Computed values

crystal & space group & method & result & observed \\
\hline
FeO$_3$Tb & R3c & r²SCAN+U & B$_0$ 152 GPa & FeO3Tb (orthorhombic perovskite, Pnma): bulk modulus 181 GPa (powder, synchrotron XRD in diamond anvil cell) \\
Mg$_4$O$_{10}$Sn$_3$ & P$\bar{1}$ & r2SCAN meta-GGA & ρ$_{calc}$ 5.38 g/cm³; decomposition energy (negative if stable) 32 meV atom⁻¹; cohesive energy of the solid 5.01 eV/atom & - \\
PtSSn & R3 & r2SCAN meta-GGA & G-modulus 62 GPa; Young's modulus of elasticity 160 GPa & - \\
Ac2ThSc3Bi4Sb2 & C2/m & r2SCAN meta-GGA & B$_0$ 60 GPa & - \\
Hf$_2$N$_{10}$Sc$_7$Ta(10$\bar{3}$) surface & P2/m & r2SCAN meta-GGA & surface energy 1.5 J m-2 & - \\
O$_3$PdZn$_2$ & P4$_2$/mmc & r2SCAN meta-GGA & ρ$_{calc}$ 6.53 g/cm³; decomposition energy (negative if stable) 45 meV atom⁻¹; cohesive energy of the solid 3.84 eV/atom & - \\
B$_4$NSc$_2$V & R$\bar{3}$m & r2SCAN meta-GGA & formation energy from the elements -1.1 eV/atom & - \\
Hg$_8$Te & P4/m & r²SCAN+rVV10, from the optical spectrum & ω$_p$,intra 5.74 eV & - \\